Computed values

## Mn2NiGe (space group P4/mmm)
GGA-PBEsol results
magnetization M: 1.2 μB per atom

## monoclinic MnV$_{2}$S$_{6}$ (space group C2/m)
rVV10+SOC results
remark: doubtful
magnetization M: 0.1 μB per atom

## Ce2FeCo3P4 (space group C222)
r²SCAN results
remark: doubtful
magnetization M: 0.3 μB per atom

## Heusler Co$_{2}$MnSb (space group Fm-3m), P = 1.5 GPa
r²SCAN results
magnetization M: 1.5 μB per atom

## defect chalcopyrite manganese thiogallate, ε$_{biax}$ = -1.5% in the (001) plane
MGGAC results
magnetization M: 0.7 μB per atom

## tetragonal BaCrNiAs$_{2}$ (space group I-4m2), ε$_{biax}$ = +3.6% in the (100) plane
PBEsol+SOC results
magnetization M: 0.4 μB per atom

## Mn3Cu (space group Pm-3m), on the lattice of Mn3Pt
HISS results
magnetization M: 3.0 μB per atom

## LaNdRh4Pt6 (space group Immm)
r²SCAN results
magnetization M: 0.3 μB per atom

## Cr2O3 (space group R-3c)
LDA results
remark: not the ground state
magnetization M: 1.2 μB per atom

## tetragonal HfMnRu$_{2}$ (space group P4/mmm)
GGA-PBEsol results
magnetization M: 0.8 μB per atom

## orthorhombic VAu$_{2}$ (space group Immm)
HSE results
remark: not the ground state; doubtful: it relaxed to a cell whose proportions differ from the given one's by over 8%
magnetization M: 0.9 μB per atom

## tetragonal LaTiBN (space group P4/nmm)
r²SCAN results
magnetization M: 0.4 μB per atom

## monoclinic EuCu$_{2}$Sn$_{2}$ (space group C2/m)
GGA-PBEsol results
magnetization M: 1.4 μB per atom

## tetragonal MoFe$_{2}$Rh (space group I4/mmm)
r²SCAN results
remark: doubtful
magnetization M: 1.0 μB per atom

## tetragonal Co$_{2}$RuSi$_{2}$ (space group I4/mmm), ε$_{biax}$ = +2% in the (001) plane
r²SCAN results
magnetization M: 0.4 μB per atom

## tetragonal Zn$_{3}$CoN (space group P4/mmm)
PBEsol+SOC results
magnetization M: 0.1 μB per atom

## orthorhombic MnFePt$_{2}$Ni$_{4}$ (space group C222)
LDA results
magnetization M: 1.1 μB per atom

## L12 CrPd$_{3}$ (space group Pm-3m), shear strain of +4.5% between the [110] and [001] directions
r²SCAN+rVV10 results
remark: not the ground state
magnetization M: 0.8 μB per atom

## L12 MnNi$_{3}$, uniaxially strained by +2% along [110]
TPSS results
magnetization M: 1.3 μB per atom
expt.: unstrained MnNi3 (Cu3Au type (L1_2), Pm-3m): saturation moment per atom 1.02 μB

## rhombohedral FeAlH$_{6}$ (space group R-3)
HSE results
magnetization M: 0.1 μB per atom

## monoclinic GeCu$_{2}$O$_{4}$ (space group C2/c), +2.4% strain along [100], no Poisson relaxation
r²SCAN results
magnetization M: 0.0 μB per atom

## ScNb2Mn3 (space group P4/mmm), at 2 GPa
LDA results
remark: doubtful: the result may owe much to the strain of another method's geometry
magnetization M: 0.2 μB per atom

## tetragonal Zr$_{2}$Co (space group I4/mmm)
GGA-PBEsol results
magnetization M: 0.1 μB per atom

## MnAlF5 (space group Immm), +2.4% biaxial strain in the (100) plane
GGA-PBEsol results
magnetization M: 0.7 μB per atom

## orthorhombic K$_{2}$VCl$_{3}$F (space group Immm)
LDA results
remark: not the ground state
magnetization M: 0.4 μB per atom

## monoclinic HfMnAu$_{4}$ (space group C2/m)
GGA-PBEsol results
magnetization M: 0.7 μB per atom

## cubic Co$_{2}$MnSn (space group Fm-3m)
WC results
magnetization M: 1.3 μB per atom
expt.: saturation moment per atom 1.27 μB (saturation magnetisation)

## cubic Ni$_{4}$SnSiO$_{8}$ (space group F-43m), P = 4 GPa
DD-r²SCANH results
magnetization M: 0.6 μB per atom

## cubic MnIrCo$_{4}$ (space group F-43m)
LDA results
magnetization M: 1.8 μB per atom

## rhombohedral NbAgCo$_{3}$Ni (space group R3m), under biaxial strain of +1.5% in the (0001) plane, other dimensions fixed
r²SCAN results
magnetization M: 0.7 μB per atom

## hexagonal CoPd$_{5}$ (space group P-62m)
PBEsol+SOC results
magnetization M: 0.6 μB per atom

## tetragonal FeZn$_{3}$Te$_{4}$ (space group P-42m)
HISS results
magnetization M: 0.0 μB per atom